DFT results

Sr4Sb2O [I4mm] by SevenNet-l3i5 (machine-learned potential) => volume per atom 31 Å^3/atom
BaCdIn3 [No. 119], uniaxially strained by +2% along [100] by PBEsol => volume per atom 29 Å^3/atom
MnRh2Al3 [P4/mmm], -0.75% biaxial strain in the (001) plane by PBEsol => volume per atom 13 Å^3/atom
FrCs3Br4 [Cmmm], -1.5% biaxial strain in the (010) plane by r²SCAN => volume per atom 48 Å^3/atom
TiSi [No. 225] by PBEsol => volume per atom 16 Å^3/atom
VMoNbS6 [No. 8], (001) in-plane biaxial strain of +2% by rVV10 => volume per atom 19 Å^3/atom
ScInAl2O6 [No. 164], P = 4 GPa by rMS-RPBEl => volume per atom 11 Å^3/atom
PSeBr [No. 160] by HSE06+D3(BJ) => volume per atom 23 Å^3/atom
YPtP [P-6m2] by r2SCAN+SOC => volume per atom 19 Å^3/atom
V2Sn [No. 139], (100) in-plane biaxial strain of +1% by HSE06 => volume per atom 16 Å^3/atom
perovskite SrFeO3 by PBEsol => volume per atom 11 Å^3/atom
Cu2InAlTe4 [No. 121] by r²SCAN => volume per atom 29 Å^3/atom
orthorhombic CaTiO3 [Pnma] by Hartree-Fock => volume per atom 11 Å^3/atom; vs measured: volume 11.18 Å³/atom (diffraction)
Cs4TlICl4 [No. 87] by PBEsol => volume per atom 42 Å^3/atom
Cd4ZnSeTe4 [No. 160] by PET-OMat-S (machine-learned potential) => volume per atom 34 Å^3/atom
Nb2PdPt5 [No. 21] by PET-MAD-S 1.6 (machine-learned potential) => volume per atom 16 Å^3/atom
Al3VO4Cl4 [No. 42] by MACE-MPA-0+D3(BJ) (machine-learned potential) => volume per atom 16 Å^3/atom
CMo2 [No. 164] by r²SCAN => volume per atom 12 Å^3/atom
PtPbF6 [No. 148] by r²SCAN => volume per atom 16 Å^3/atom
LaCuAs [P-6m2] by LDA => volume per atom 20 Å^3/atom
In2AlGaSe4 [No. 121] by HSE06 => volume per atom 26 Å^3/atom
Pb5Sn3Se8 [No. 166] by PBEsol => volume per atom 28 Å^3/atom
TiGe2O6 [No. 162] by LDA => volume per atom 10 Å^3/atom
TiMo2Pt2Al3 [No. 99] by HSE06 => volume per atom 15 Å^3/atom